Calculations on CsAgC2 (space group P4/mmm) with QSGW yield a calculated band gap of 5.3 eV.
With PBEsol, we obtain for Cd3SnSeTe3 (space group R3m) an energy of formation of -0.3 eV per atom.
Calculations on Pb3Si2C3 (space group Fmm2) with r2SCAN yield a density of 7.518 g/cm³, a mean distance to the nearest neighbour of 2.088 Å, a lattice constant a of 6.236 Å, a lattice constant b of 7.589 Å, a lattice constant c of 13.33 Å and a mean distance from the Pb site to its 4 nearest neighbours of 2.820 Å.
With MACE-MPA-0 (machine-learned potential), we obtain for YSi2TaO8 (space group I-4m2) an elastic constant C44 of 76.46 GPa, a Poisson's ratio (Hill average) of 0.307, a longitudinal speed of sound in a polycrystal of 7.494 km/s, a transverse speed of sound in a polycrystal of 3.953 km/s and an elastic Debye temperature of 584.3 K.
With r2SCAN, we obtain for SrPdO3 (space group C2/m) (+1% biaxial strain in the (010) plane) a longest distance from Pd to its first shell of neighbours of 2.030 Å and a strain normal to the (010) plane of -0.656 %.
Calculations on In5P2As3 (space group Imm2) with PET-OMat-S+D3(BJ) (machine-learned potential) yield an energy of formation of -0.2 eV per atom.
With HSE06, we obtain for LaHg3Al (space group I4mm) (-0.5% isotropic strain within the (001) plane) a lowest optical phonon at the zone centre (negative if imaginary) of 39.85 cm⁻¹.
Calculations on 1T-GeI2 (-0.75% isotropic strain within the (0001) plane) with HISS yield a calculated band gap of 2.9 eV. As measured, unstrained GeI2 (P-3m1) has a band gap of 2.59 eV (optical measurement).
With PBEsol, we obtain for ZnIn2Se4 (space group P-42m) an elastic Debye temperature of 213.8 K.
With MACE-MPA-0 (machine-learned potential), we obtain for L12 Fe3Pt (+2.4% biaxial strain parallel to (110), zero out-of-plane strain) (remark: without LO-TO splitting) a top optical phonon of 203 cm⁻¹.
Calculations on LiHSe (space group R3m) with PBEsol yield a volume of 15 Å³ per atom.
Calculations on RbKSn2Sb2 (space group P4mm) with vdW-DF-cx yield a volume of 39 Å³ per atom.
With PBEsol, we obtain for KMgAs (space group P4/nmm) a highest zone-centre vibration of the computed cell of 295.6 cm⁻¹.
Calculations on Zr6Ti4MgAg (space group I4/mmm) with r2SCAN yield a density of states within about 0.4 eV of the Fermi level of 1.086 states/eV per atom.
Calculations on Ba2MgCd3Ge4 (space group C222) (+1% isotropic strain within the (001) plane) with PET-OMAD-S (machine-learned potential) (remark: without LO-TO splitting) yield a top optical phonon of 228 cm⁻¹.
Calculations on zinc-blende InP (space group F-43m) (+1.6% uniaxial strain along [110]) with PBEsol (remark: without LO-TO splitting) yield a top optical phonon of 296 cm⁻¹. Measurements on unstrained InP (zinc blende, F-43m) find a highest zone-centre phonon of 302 cm⁻¹ (confocal micro-Raman).
Calculations on MnGa (space group Cmcm) with HSE06 (remark: without LO-TO splitting) yield a top optical phonon of 215 cm⁻¹.
Calculations on RbSc2F7 (space group Cmmm) with LDA yield a calculated band gap of 6.0 eV.
With rVV10, we obtain for antiperovskite Co3MgC (space group Pm-3m) a net moment of 0.2 μB per atom.
With GW (G0W0 from r2SCAN), we obtain for B4N3P (space group Cm) a calculated smallest direct gap of 2.201 eV.
With PBEsol, we obtain for Na3AsS4 (space group Pmn21) (remark: without LO-TO splitting) a top optical phonon of 415 cm⁻¹.
Calculations on Ba2In2O5 (space group I-42m) with PBEsol yield a hole mass (harmonic mean over directions) of 1.988 m_e, a shear modulus (Hill average) of 31.82 GPa, a Young's modulus (Hill average) of 86.11 GPa, an elastic constant C11 of 146.8 GPa, an elastic constant C12 of 61.88 GPa and an elastic constant C13 of 86.33 GPa.
Calculations on fergusonite LaNbO4 (space group C2/c) with HSE06+BSE (remark: doubtful) yield a binding energy of the lowest direct exciton of 0.845 eV, an energy of the lowest bright exciton of 4.831 eV and a refractive index at 589 nm with excitons of 2.231. In the lab, LaNbO4 (C2/c) shows a refractive index of 2.187 (fergusonite, single crystal, greatest principal value).
With LDA, we obtain for CaAuB (space group P-6m2) (in the CaIrB lattice) a density of states within about 0.2 eV of the Fermi level of 0.586 states/eV per atom.
With r2SCAN, we obtain for In2B3P2Sb3 (space group Imm2) a density of 5.213 g/cm³, a mean distance to the nearest neighbour of 2.280 Å, a lattice constant a of 3.524 Å, a lattice constant b of 3.549 Å, a lattice constant c of 35.12 Å and a mean distance from the P site to its 2 nearest neighbours of 2.030 Å.
Calculations on CoPt2Ni (space group P2/m) with r2SCAN+SOC yield a net moment of 0.8 μB per atom.
Calculations on Pb3SrO4 (space group Pm-3m) with PBEsol yield an energy of formation of -1.4 eV per atom.
Calculations on LaAuO2 (space group R-3m) with optPBE-vdW yield a lowest optical phonon at the zone centre (negative if imaginary) of 79.76 cm⁻¹.
With HSE06, we obtain for Ga2AlP2As (space group P-3m1) (pressurized to 6 GPa) a density of states within about 0.2 eV of the Fermi level of 0.267 states/eV per atom.
Calculations on IBr3 (space group P-1) (pressurized to 1 GPa) with r2SCAN+D3(BJ)-ATM yield a volume of 33 Å³ per atom.
Calculations on Rb2ZnGeSe4 (space group I-42m) (-1% isotropic strain within the (100) plane) with DD-RSH-CAM yield a calculated band gap of 3.4 eV.
Calculations on Sr2IrGe (space group R3m) with r2SCAN yield a resistivity from phonons at 300 K (in the basal plane) of 21.93 μΩ cm, a resistivity from phonons at 300 K (along c) of 93.43 μΩ cm, an electron-phonon coupling constant λ of 0.479 and an electrons' mean free path at 300 K of 6.613 nm.